Simulation summary

formula & space group & case & method & remark & result & expt. \\
\hline
Cr$_{3}$MnLi$_{2}$O$_{8}$ & P6$_{3}$mc, no. 186 & - & PBEsol & - & largest spin moment on one atom 3.180 μB & - \\
Zr$_{2}$SSe$_{3}$ & - & two-dimensional structure, on the lattice of Mo2SSe3 & r2SCAN & - & mean distance to the nearest neighbour 2.520 Å; height between the outermost atoms 3.625 Å; mean distance from the Zr site to its 6 nearest neighbours 2.599 Å & - \\
niobium monophosphide & P-6m2, no. 187 & - & MACE-MPA-0 (machine-learned potential) & - & volume 15 Å³/atom & - \\
ThGeSe & I4/mmm, no. 139 & - & SCAN & doubtful & density of states within about 0.2 eV of the Fermi level 0.146 states/eV per atom & - \\
BeAu & R-3m, no. 166 & - & PET-OMat-S (machine-learned potential) & - & bulk modulus 132 GPa & - \\
ZnMg$_{2}$Cl$_{6}$ & C2/m, no. 12 & -1% biaxial strain in the (100) plane & LDA & - & energy relative to the unstrained cell 0.839 meV/atom; mean in-plane stress, positive in tension -0.674 GPa & - \\
Pt$_{3}$HfSi$_{4}$ & Pm, no. 6 & - & PET-OMAD-S (machine-learned potential) & - & shear modulus (Hill average) 46.72 GPa; Young's modulus (Hill average) 128.1 GPa; Poisson's ratio (Hill average) 0.371; longitudinal speed of sound in a polycrystal 4.431 km/s; transverse speed of sound in a polycrystal 2.009 km/s; elastic Debye temperature 269.3 K & - \\
barium ferroniobate & P4/mmm, no. 123 & - & PBE & - & magnetic moment 0.4 μB/atom & - \\
stannous sulfide & P6$_{3}$/mmc, no. 194 & - & rVV10 & - & density of states within about 0.2 eV of the Fermi level 0.115 states/eV per atom; shear modulus (Hill average) 22.13 GPa; Young's modulus (Hill average) 58.14 GPa; energy relative to the Pnma structure 110.4 meV/atom & SnS (Pnma): shear modulus 23.1 GPa (at room temperature, from the speeds of sound, on a sintered polycrystal), Young's modulus 39.6 GPa (ultrasonic pulse echo) \\
MoVTa & P3m1, no. 156 & - & optB88-vdW & - & bulk modulus 208 GPa & - \\
GeBiInTe$_{4}$ & - & two-dimensional structure, +1% biaxial strain in its plane & LDA & doubtful & ionization potential 5.3 eV & - \\
anatase-type zirconium(IV) oxide & - & - & HSE06@PBE & - & calculated smallest direct gap 6.126 eV & ZrO2 (monoclinic, P21/c): smallest direct gap 5.3 eV (electron energy loss spectroscopy) \\
Ta$_{2}$Zn$_{2}$MnO$_{8}$ & C2/c, no. 15 & - & PBE+U & - & volume 12 Å³/atom & volume 11.48 Å³/atom (diffraction) \\
Si$_{4}$Ge$_{3}$C & P-43m, no. 215 & - & SCAN & - & formation energy 0.2 eV/atom & - \\
Zr$_{3}$Pb$_{2}$CaO$_{9}$ & P4mm, no. 99 & - & PBEsol & - & volume 14 Å³/atom & - \\
germanium(II) iodide & - & two-dimensional structure & PBE & - & lowest optical phonon at the zone centre (negative if imaginary) 65.37 cm⁻¹ & - \\
Cs$_{2}$FCl & R-3m, no. 166 & - & SevenNet-0 (machine-learned potential) & - & bulk modulus 17 GPa & - \\
MgGeTe3 & Pm & +2.4% biaxial strain in the (001) plane & rev-vdW-DF2 & - & volume 31 Å³/atom & - \\
Lu$_{2}$MgO$_{4}$ & I4/mmm, no. 139 & - & MACE-MPA-0+D3(BJ) (machine-learned potential) & - & lowest optical phonon at the zone centre (negative if imaginary) -123.6 cm⁻¹ & - \\
CuCsF$_{2}$ & R-3m, no. 166 & - & LDA & doubtful & hole mass (harmonic mean over directions) 3.500 m_e & - \\
MoTiHf$_{2}$Si$_{4}$ & Pmmm, no. 47 & - & LDA & - & density of states within about 0.2 eV of the Fermi level 0.628 states/eV per atom & - \\
AgTa$_{2}$ & Cmmm, no. 65 & on the lattice of Mo2Ag & PBE & - & calculated band gap 0.0 eV & - \\
HfNi5 & F-43m & +4.5% shear strain between [110] and [001] & PBE & - & calculated band gap 0.0 eV & - \\
Ta$_{2}$ZrC$_{3}$ & P2$_{1}$/m, no. 11 & -1% uniaxial strain along [001] & PBEsol & - & density of states within about 0.4 eV of the Fermi level 0.283 states/eV per atom; energy relative to the unstrained cell 1.611 meV/atom; uniaxial stress, positive in tension -4.514 GPa & - \\
B2 TiRu & Pm-3m & - & r2SCAN & - & elastic constant C44 93.38 GPa; Poisson's ratio (Hill average) 0.280; longitudinal speed of sound in a polycrystal 6.747 km/s; transverse speed of sound in a polycrystal 3.728 km/s; elastic Debye temperature 507.5 K & - \\
Sc3Al2N5 & R-3m & +4.5% shear strain between [1-100] and [0001] & PBEsol & - & energy relative to the unstrained cell 9.306 meV/atom; shear stress 6.636 GPa & - \\
PdCo & R-3m, no. 166 & - & PBEsol & - & density of states within about 0.4 eV of the Fermi level 1.203 states/eV per atom; spin polarisation near the Fermi level -73.87 %; largest spin moment on one atom 1.994 μB & PdCo (alloy, Fm-3m): ordered moment 2 μB (for Co, neutron diffuse scattering) \\
ordered Ba0.5Ca0.5TiO3 & Pmm2, #25 & uniaxially strained by +4.5% along [010] & PBE & - & energy relative to the unstrained cell 12.30 meV/atom; uniaxial stress, positive in tension 7.053 GPa & - \\
VZr$_{3}$O$_{8}$ & Pm-3m, no. 221 & - & r2SCAN & - & volume 10 Å³/atom & - \\
In$_{2}$PSb & P-4m2, no. 115 & - & LDA & doubtful & elastic constant C44 33.13 GPa; Poisson's ratio (Hill average) 0.305; Vickers hardness (empirical estimate) 3.828 GPa; longitudinal speed of sound in a polycrystal 4.067 km/s; transverse speed of sound in a polycrystal 2.156 km/s; elastic Debye temperature 233.2 K & - \\
barium metatitanate & Pm-3m, no. 221 & on the lattice of PbTiO3 & PBEsol & - & bulk modulus 218 GPa & unstrained BaTiO3 (cubic perovskite, Pm-3m): bulk modulus 200 GPa \\
VNCl & Cmmm, no. 65 & - & PBE & - & magnetic moment 0.2 μB/atom & - \\